First-principles data

Task: estimate the MACE-MPA-0 (machine-learned potential) result for BaAsO3 (R3m) (remark: without LO-TO splitting).
Answer: highest-frequency Γ mode without LO–TO splitting 759 1/cm

Task: estimate the HSE06+BSE result for Na2Sr2AsPO8 (Amm2).
Answer: binding energy Eb of the lowest-energy direct exciton 1.381 eV, energy of the first bright exciton 4.413 eV and n(589 nm) with excitonic effects 1.714

Q: What does revM06 give for TeSe2 (R-3m) (+2% biaxial strain in the (0001) plane) (remark: doubtful)?
A: The calculated lowest direct band-gap energy E_dir is 1.196 eV.

Task: estimate the PBEsol+SOC result for Mn2MgO3 (C2/m).
Answer: net magnetic moment μ 0.00 μB per atom

Task: estimate the PET-OMat-S (machine-learned potential) result for chromium disilicide (P4/mmm) (remark: not the ground state; without LO-TO splitting).
Answer: highest-frequency Γ mode without LO–TO splitting 457 1/cm
In the lab, CrSi2 (P6422) shows a highest zone-centre phonon of 456 cm⁻¹ (single crystal, 295 K, circularly polarised Raman).

Task: estimate the DFT-PBEsol result for TaZrC (R3m) (on the lattice of TiTaC).
Answer: lowest optical-branch frequency at the BZ center (negative for an imaginary mode) 182.7 1/cm

Q: What does DFT-PBEsol give for Sr2Li3NaSe4 (Cm)?
A: The polycrystalline longitudinal sound velocity is 4.276 km/s, the transverse acoustic velocity vT in polycrystalline form is 2.487 km/s and the Debye temperature derived from elastic moduli is 285.5 K.

Task: estimate the DFT-PBEsol result for GaAlNa2S4 (I-42m).
Answer: E_form -1.08 eV atom⁻¹

Task: estimate the DFT (LDA) result for Cd4MgS2Se3 (R3m) (-1.5% uniaxial strain along [0001]).
Answer: volume 25.7 Å3/atom

Task: estimate the DFT (r2SCAN) result for AlGa2P3 (I-4m2) (+0.75% biaxial strain in the (001) plane).
Answer: ΔE vs. the undeformed cell 0.913 meV/atom and average in-plane stress (σxx + σyy)/2 (tensile > 0) 1.040 GPa

Q: What does hybrid DFT (HSE06) give for Cd2MgS3 (P-3m1)?
A: The calculated lowest direct band-gap energy E_dir is 2.520 eV.

Task: estimate the DFT (LDA) result for MoWS3Se (P3m1) (+3.6% uniaxial strain along [0001]).
Answer: ΔE vs. the undeformed cell 2.434 meV/atom and uniaxial stress (tension positive) 1.344 GPa

Task: estimate the MACE-MPA-0 (machine-learned potential) result for InSiP (R3m).
Answer: E_form -0.06 eV atom⁻¹

Q: What does vdW-DF2 give for Cd6S3Se2Te (R3m)?
A: The calculated energy gap is 0.00 eV.

Task: estimate the HISS result for B19 RhMo (+2.4% uniaxial strain along [010]) (remark: without LO-TO splitting).
Answer: highest-frequency Γ mode without LO–TO splitting 228 1/cm

Task: estimate the DFT-PBEsol result for HfZr3O8 (P2/m) (remark: without LO-TO splitting).
Answer: highest-frequency Γ mode without LO–TO splitting 773 1/cm

Task: estimate the PET-OMat-S (machine-learned potential) result for CoFe2 (P-3m1) (-1.5% biaxial strain in the (0001) plane).
Answer: volume 11.2 Å3/atom

Q: What does DFT (r2SCAN) give for Ru3V (P63/mmc)?
A: The mass per unit volume is 10.95 g/cc, the average nearest-neighbor distance is 2.612 angstrom, the cell parameter a is 5.419 angstrom, the c-axis lattice parameter is 4.223 angstrom and the mean Ru-site bond distance (CN = 12) is 2.671 angstrom.

Q: What does SG4 give for SnHf2 (Cmmm)?
A: The volume is 21.0 Å3/atom.

Task: estimate the PET-MAD-S 1.6 (machine-learned potential) result for SrGa4 (I4/mmm).
Answer: E_form -0.49 eV atom⁻¹

Task: estimate the hybrid DFT (HSE06) result for Y6C3Se2S (C2/m).
Answer: calculated lowest direct band-gap energy E_dir 0.816 eV

Q: What does DFT-PBEsol give for MgAgCa2 (Amm2)?
A: The bulk modulus is 30 GPa.

Task: estimate the HISS result for Mo3ReV4 (Fmmm) (remark: without LO-TO splitting).
Answer: highest-frequency Γ mode without LO–TO splitting 357 1/cm

Q: What does DFT-PBEsol give for Ca2PCl (R-3m)?
A: The static dielectric constant is 14.0.

Task: estimate the DFT (r2SCAN) result for Cd4Mg2S3Se3 (P3m1) (at 3 GPa).
Answer: cell parameter a 4.138 angstrom, c-axis lattice parameter 20.19 angstrom, mass per unit volume 4.612 g/cc, average nearest-neighbor distance 2.503 angstrom, minimum first-shell distance around Mg 2.414 angstrom and maximum first-shell bond length around magnesium 2.536 angstrom

Q: What does DFT-PBEsol give for RhNb2Si2 (P4/mbm)?
A: The bulk modulus is 219 GPa.

Q: What does r²SCAN+D3(BJ) give for TiAs2S6 (R3)?
A: The E_form is -0.52 eV atom⁻¹.

Task: estimate the rev-vdW-DF2 result for MgAuCa2 (P4/mmm).
Answer: E_form -0.41 eV atom⁻¹

Q: What does hybrid DFT (HSE06) give for TiNaKF6 (P312) (+2% biaxial strain in the (10-10) plane)?
A: The calculated energy gap is 7.28 eV.

Task: estimate the DFT (r2SCAN) result for Tl3TeBr (C2/m) (remark: without LO-TO splitting).
Answer: highest-frequency Γ mode without LO–TO splitting 103 1/cm

Q: What does DFT (r2SCAN) give for BeCsAs (C2/m)?
A: The mass per unit volume is 4.101 g/cc, the average nearest-neighbor distance is 2.661 angstrom, the cell parameter a is 14.15 angstrom, the unit-cell parameter b is 3.876 angstrom, the c-axis lattice parameter is 6.695 angstrom and the β angle of the conventional unit cell is 107.0 deg.

Task: estimate the PET-MAD-S 1.6 (machine-learned potential) result for Si4C3Ge (Pmm2) (+1% biaxial strain in the (001) plane).
Answer: lowest optical-branch frequency at the BZ center (negative for an imaginary mode) 164.2 1/cm